crystal	symmetry	case	method	result	measured
tetragonal As4Ga2HgSi	I-4	(1 2 1)-oriented surface	r2SCAN	E_surf 0.60 J/m^2	-
orthorhombic ClCs2NO3	Pnma	-	r2SCAN+rVV10	magnetic moment 0.00 Bohr magnetons per atom	-
rhombohedral ordered Ga0.25Al0.75N	R3m	-	HSE06	computed lowest direct bandgap 4.45 eV; computed SOC-corrected band gap 4.16 eV	Ga0.25Al0.75N (alloy, wurtzite, P63mc): band gap 5.25 eV (film, 300 K, deep-UV photoluminescence)
wolframite InO4Ta	-	-	r2SCAN	lattice contribution to the thermal conductivity at 300 K, maximized over direction (Boltzmann equation, r2SCAN functional) 16.04 W/mK; ratio of lattice thermal conductivity to coefficient of linear thermal expansion at 300 K (r2SCAN) 3.19 MW/m	-
hexagonal B6HfMg2	P6/mmm	-	anisotropic Eliashberg theory in r2SCAN	anisotropic Eliashberg T_c (r2SCAN) 41.9 K	-
monoclinic CdMgP4Si2	Pc	-	HSEsol	magnetic moment 0.00 Bohr magnetons per atom	-
CuTiNbO5	P21/c	no spin	HSE06	computed band-gap energy 2.38 eV	-
monoclinic Cl5CsI2	P2_1/m	-	r2SCAN+rVV10	computed band-gap energy 1.62 eV	-